{"formula": "As2In3P", "sg": "Pmm2, no. 25", "xc": "PET-OMat-S+D3(BJ) (machine-learned potential)", "mean atomic volume [Å3/atom]": 27.5}
{"formula": "zinc tungstate", "sg": "P2/c, no. 13", "case": "uniaxial [001] strain of +2.4%", "xc": "DFT-r2SCAN", "mean atomic volume [Å3/atom]": 11.0, "lab value": "unstrained ZnWO4 (P2/c): volume 11.07 Å³/atom (293 K, diffraction)"}
{"formula": "SnSiGe2", "sg": "Pmm2", "case": "at 4.5 GPa", "xc": "DFT-HSE06", "mean atomic volume [Å3/atom]": 23.5}
{"formula": "LaRb2S4Sc", "sg": "P2/m, no. 10", "xc": "r²SCAN+D3(BJ)-ATM", "mean atomic volume [Å3/atom]": 27.3}
{"formula": "AlMo7", "sg": "P4/mmm, no. 123", "xc": "SCAN+rVV10", "mean atomic volume [Å3/atom]": 15.4}
{"formula": "C2SiTi", "sg": "P3m1, no. 156", "xc": "DFT-PBEsol", "mean atomic volume [Å3/atom]": 11.5}
{"formula": "stannite Ag2GeSe4Zn", "xc": "B3PW91", "mean atomic volume [Å3/atom]": 25.3}
{"formula": "Co3HfIn3Zn3Zr2", "sg": "Imm2, no. 44", "xc": "DFT-PBEsol", "mean atomic volume [Å3/atom]": 15.8}
{"formula": "Ag3AsSe4", "sg": "P-43m", "xc": "PET-OMAD-S (machine-learned potential)", "mean atomic volume [Å3/atom]": 25.2}
{"formula": "MoZn6Zr", "sg": "P4/mmm, no. 123", "xc": "DFT (LDA)", "mean atomic volume [Å3/atom]": 14.7}
{"formula": "KTlPdClBr3", "sg": "Pm", "xc": "MACE-MPA-0 (machine-learned potential)", "mean atomic volume [Å3/atom]": 36.5}
{"formula": "Rh2Ta", "sg": "Cmcm, no. 63", "case": "(010) in-plane biaxial strain of -1.2%", "xc": "r²SCAN+SOC", "mean atomic volume [Å3/atom]": 14.8}
{"formula": "Ga3PAs2", "sg": "Imm2", "xc": "DFT-PBEsol", "mean atomic volume [Å3/atom]": 21.8}
{"formula": "Ge2HfN4", "sg": "I-42d, no. 122", "xc": "MS-PBEl", "mean atomic volume [Å3/atom]": 11.8}
{"formula": "TaZr", "sg": "P4/nmm, no. 129", "xc": "DFT-r2SCAN", "mean atomic volume [Å3/atom]": 20.6}
{"formula": "Au2V5Zr", "sg": "P-4m2, no. 115", "xc": "r²SCAN+D3(BJ)", "mean atomic volume [Å3/atom]": 15.1}
{"formula": "ZrS2", "sg": "R-3m", "xc": "vdW-DF-C09", "mean atomic volume [Å3/atom]": 22.4}
{"formula": "gallium antimonide", "sg": "R-3m, no. 166", "xc": "vdW-DF-C09", "mean atomic volume [Å3/atom]": 29.6}
{"formula": "BaLaHf2O6", "sg": "P4/mmm", "xc": "DFT-r2SCAN", "mean atomic volume [Å3/atom]": 14.3}
{"formula": "Rh9Ta2Zr", "sg": "P-3m1, no. 164", "case": "uniaxial [11-20] strain of -1%", "xc": "DFT-r2SCAN", "mean atomic volume [Å3/atom]": 14.6}
{"formula": "N3Ti2Zr", "sg": "I4/mmm, no. 139", "xc": "SOGGA", "mean atomic volume [Å3/atom]": 10.2}
{"formula": "Ag2GaBO4", "sg": "I-4", "xc": "PBEsol+D3", "mean atomic volume [Å3/atom]": 11.1}
{"formula": "Ca3Mg", "sg": "P63/mmc", "xc": "PET-OMAD-S (machine-learned potential)", "mean atomic volume [Å3/atom]": 35.0}
{"formula": "defect stannite zinc gallium selenide", "xc": "N12", "mean atomic volume [Å3/atom]": 23.7}
{"formula": "AsGa7P3Sb3", "sg": "R3m, no. 160", "xc": "DFT-r2SCAN", "mean atomic volume [Å3/atom]": 24.2}
{"formula": "PdFeOTe", "sg": "P4/nmm", "case": "-1% uniaxial strain along [110]", "xc": "DFT-HSE06", "remark": "doubtful: it relaxed to a cell whose proportions differ from the given one's by over 8%", "mean atomic volume [Å3/atom]": 17.2}
{"formula": "Hf2NiV3", "sg": "R-3m, no. 166", "xc": "vdW-DF2", "mean atomic volume [Å3/atom]": 16.5}
{"formula": "CdS3Zn2", "sg": "Imm2, no. 44", "xc": "PET-MAD-S 1.6 (machine-learned potential)", "mean atomic volume [Å3/atom]": 21.3}
{"formula": "GeO4Ti", "sg": "P21/c, no. 14", "xc": "r²SCAN+D3(BJ)-ATM", "mean atomic volume [Å3/atom]": 9.8}
{"formula": "CeCoGe3", "sg": "Fmm2, no. 42", "xc": "DFT-r2SCAN", "mean atomic volume [Å3/atom]": 17.8, "lab value": "CeCoGe3 (I4mm): volume 18.34 Å³/atom (diffraction)"}
{"formula": "NiAs-type scandium monotelluride", "sg": "P63/mmc, no. 194", "xc": "DFT-PBEsol", "mean atomic volume [Å3/atom]": 24.6}
{"formula": "CrB-type niobium monoboride", "case": "(001) in-plane biaxial strain of +1.6%", "xc": "OFR2", "mean atomic volume [Å3/atom]": 11.6, "lab value": "unstrained NbB (Cmcm): volume 11.39 Å³/atom (diffraction)"}